First-principles data

Calculations on SnS2 in Fd-3m with PET-OMAD-S (machine-learned potential) (remark: without LO-TO splitting) yield a highest-frequency Γ mode without LO–TO splitting of 314 cm^-1. When SnS2 (P-3m1) is measured, the highest zone-centre phonon is 339 cm⁻¹ (single crystal, room-temperature far-infrared reflectivity).
Calculations on B19 TiAu martensite (-3% biaxial strain in the (100) plane) with r²SCAN yield an atomic volume of 16 Å³/atom. Measurements on unstrained TiAu (Pm-3m) find a volume of 17.23 Å³/atom (diffraction).
With PBEsol, we obtain for ordered GaP0.5As0.5 in Cm (remark: doubtful) a static dielectric constant ε_0 of 13.
With PET-OMat-S (machine-learned potential), we obtain for CoPtSi2 in Pmc21 a Voigt–Reuss–Hill shear modulus of 82.81 GPa, a Young's modulus E in the Hill approximation of 215.8 GPa, a VRH Poisson's ratio of 0.303, an aggregate compressional wave velocity V_P of 5.533 km/s, a S-wave velocity of the polycrystalline material of 2.942 km/s and an elastic-constant Debye temperature T_D of 411.4 K.